Task: estimate the DFT (r2SCAN) result for HfPt2Au [P4/mmm].
Answer: formation energy from the elements -0.7 eV/atom

Q: What does PET-OMAD-S (machine-learned potential) give for SiGe [P-3m1] (remark: without LO-TO splitting)?
A: The highest optical phonon frequency at Γ is 478 cm-1.
When Si0.5Ge0.5 (diamond-type random alloy, Fd-3m) is measured, the highest zone-centre phonon is 490 cm⁻¹ (film, 300 K, Raman scattering).

Task: estimate the PET-OMat-S (machine-learned potential) result for CaLa3Fe4C4 [I4mm].
Answer: bulk modulus 49 GPa

Task: estimate the DFT (r2SCAN) result for LaLuCu2O2Se2 [P4mm] (under biaxial strain of +2% in the (100) plane).
Answer: lowest optical-branch frequency at the BZ center (negative for an imaginary mode) 36.73 cm-1

Task: estimate the BLYP+D3 result for Al2S2ClBr [Cm].
Answer: lowest optical-branch frequency at the BZ center (negative for an imaginary mode) 62.48 cm-1

Task: estimate the DFT-PBEsol result for Hf2GeN4 [I-42d] (remark: doubtful: the cell and its end members may not have kept one structure).
Answer: mixing enthalpy with respect to I-43d Hf3N4 and I-43d Ge3N4 91.79 meV/atom

Task: estimate the hybrid DFT (HSE06) result for BeGeSb2 [I-42d].
Answer: electron effective mass m* 0.26 m₀

Task: estimate the DFT-PBEsol result for BaSrMg4As4 [C2/m].
Answer: bulk modulus 50 GPa

Q: What does DFT (r2SCAN) give for Sr4AsP11 [P1] (remark: doubtful)?
A: The electron effective mass m* is 1.37 m₀.

Task: estimate the HSEsol result for HfZrGe [P4/nmm].
Answer: calculated Eg 0.0 eV

Task: estimate the DFT-PBEsol result for SrY2Al9 [R-3m] (on the lattice of LaY2Al9).
Answer: DOS within ~0.4 eV of EF 0.464 states/eV per atom

Q: What does DFT (r2SCAN) give for Li2RuIn [F-43m]?
A: The atomic volume is 15 Å^3/atom.